Calculated properties

At the HSE06+D3(BJ) level, 4H-GaSe shows a theoretical smallest direct gap of 1.871 eV. In experiments on GaSe (P63mc), the band gap is 3.0 eV (film, 2 layers, 77 K, scanning tunnelling spectroscopy).
According to evGW0@r²SCAN, half-Heusler ZrRuTe has a theoretical smallest direct gap of 1.534 eV.
At the HISS level, tetragonal ordered Sc0.4Ga0.2Al0.4N (I-4m2) shows a theoretical smallest direct gap of 4.358 eV.
At the vdW-DF level, tetragonal LiCuGa2Se4 (I-4) ([110] axis strained uniaxially by +0.75%) shows a theoretical smallest direct gap of 0.603 eV.
At the MGGAC level, orthorhombic LiAgS (Cmme) shows a theoretical smallest direct gap of 2.753 eV.
At the TASK level, tetragonal ordered Sn0.5Ge0.25Si0.25 (P-4m2) shows a theoretical smallest direct gap of 0.659 eV.
At the HSE06 hybrid DFT level, tetragonal ordered SrS0.75Se0.25 (P4/mmm) (under 0.5 GPa pressure) shows a theoretical smallest direct gap of 3.266 eV.
According to r2SCAN meta-GGA, monoclinic ScNbO4 (C2/c) has a theoretical smallest direct gap of 3.945 eV. Experimentally, ScNbO4 (P2/c) has an optical gap of 4.8 eV (from a fit with excitons, not a Tauc plot, at room temperature, by diffuse reflectance, on a powder).
At the HSE06 hybrid DFT level, tetragonal AuGaSnS4 (I-4) shows a theoretical smallest direct gap of 1.878 eV and a hole mass (harmonic mean over directions) of 0.444 m_e.
According to HSE06 hybrid DFT, trigonal SrCa2N2 (P-3m1) has a theoretical smallest direct gap of 2.949 eV.
According to r²SCAN+D3(BJ)-ATM, monoclinic CaAu2SiSTe3 (Cm) has a theoretical smallest direct gap of 1.178 eV.
According to HSEsol, triclinic Cs2Bi2O5 (P1) ([100] axis strained uniaxially by -2.25%) has a theoretical smallest direct gap of 2.438 eV.
At the HISS level, anti-ReO3 Cu3N shows a theoretical smallest direct gap of 2.029 eV. Measurements on Cu3N (Pm-3m) find a smallest direct gap of 2.15 eV (film, direct, activated reactive evaporation).
At the SCAN level, trigonal PbCdSTe (P3m1) shows a theoretical smallest direct gap of 1.263 eV.
At the HSE06 hybrid DFT level, rhombohedral CdBi2PbO6 (R3) shows a theoretical smallest direct gap of 3.160 eV.
At the HSE06 hybrid DFT level, tetragonal Pb3Zn2Te5 (I-4m2) (lattice fixed to that of Hg3Zn2Te5) shows a theoretical smallest direct gap of 0.414 eV.